| compound | space group | system | theory | calculated smallest valence-to-conduction band separation at the same k-point [eV] | experimental value |
|---|---|---|---|---|---|
| triclinic strontium lithium nitridoaluminate | P-1, No. 2 | - | RPBE | 3.21 | - |
| monoclinic CsLaO12P4 | P21, No. 4 | structure from r2SCAN relaxation | hybrid DFT (HSE06) | 7.18 | - |
| PbFCl-type lanthanum oxychloride | - | structure from r2SCAN relaxation | DD-RSH-CAM with spin-orbit coupling | 6.93 | - |
| α-bismuth(III) oxide | - | structure from r2SCAN relaxation | DD-r²SCANH with spin-orbit coupling | 3.68 | Bi2O3 (β, tetragonal, P-421c): band gap 2.58 eV |
| monoclinic Al3H3Mn2O14Si3 | P21/m, No. 11 | - | r²SCANh | 4.78 | - |
| Tl2Hg3Se4 | C2/c | - | PBE0 | 2.90 | optical gap 1.57 eV (at an unstated temperature) |
| monoclinic strontium magnesium fluoride | P21, No. 4 | structure from r2SCAN relaxation | G0W0 from r²SCAN | 11.58 | - |
| α-manganese(II) sulfate | - | - | hybrid DFT (HSE06) | 6.15 | - |